DFT results

orthorhombic ordered W<sub>0.5</sub>Mo<sub>0.5</sub> (Cmmm) was studied in WC, where its average volume per atom equals 15.7 Å³/atom.
Within PBE+U, rhombohedral GaCrO<sub>3</sub> (R3c) is found to have a hole effective mass m<sub>h</sub>* harmonically averaged over directions of 2.166 mₑ and a largest on-site spin moment of 3.012 μB.
Measurements on unstrained Ti3Pt (Pm-3n) find a volume of 15.91 Å³/atom (diffraction). Cr3Si-type Ti<sub>3</sub>Pt (+1.5% uniaxial strain along [111]) was studied in PET-OMat-S (machine-learned potential), where its average volume per atom equals 16.1 Å³/atom.
Within DFT (PBE), cubic NiSi<sub>2</sub> (Fm-3m) is found to have a N(E) within ~0.2 eV of E<sub>F</sub> of 0.291 states/eV per atom and an average Fermi velocity of 6.463 10⁵ m/s.
Within DFT (PBE), HfTiMo2 (P2/m) (at 3 GPa) is found to have an average volume per atom of 16.9 Å³/atom.
orthorhombic CaPbZr<sub>2</sub>O<sub>6</sub> (Amm2) was studied in SevenNet-0 (machine-learned potential), where its Debye temperature from elastic wave velocities equals 374.5 K.
Within rev-vdW-DF2, FeNbO2Se2 (P2/m) (spins alternating (100) planes) is found to have a ρ of 5.911 g cm⁻³ and an average nearest-neighbor distance of 2.134 Å.
rocksalt BaS (Fm-3m) was studied in DFT (PBEsol), where its m<sub>e</sub>* equals 0.40 mₑ.
Within SCAN, monoclinic ordered MgS<sub>0.75</sub>Te<sub>0.25</sub> (Pm) (+0.75% uniaxial strain along [010]) is found to have a hole effective mass m<sub>h</sub>* harmonically averaged over directions of 0.699 mₑ.
Within PBE+D3(BJ), monoclinic NbWS<sub>4</sub> (Cm) (-1.2% biaxial strain in the (100) plane) is found to have a N(E) within ~0.2 eV of E<sub>F</sub> of 0.461 states/eV per atom, a strain energy of 4.694 meV atom⁻¹ and a ⟨σ<sub>∥</sub>⟩ (tension positive) of -3.330 GPa.
rhombohedral Te<sub>3</sub>MoO<sub>12</sub> (R-3) was studied in optB88-vdW (remark: doubtful), where its hole effective mass m<sub>h</sub>* harmonically averaged over directions equals 2.052 mₑ.
Within DFT (PBE), rhombohedral Nb<sub>2</sub>CSi (R-3m) is found to have a formation energy of -0.45 eV/atom.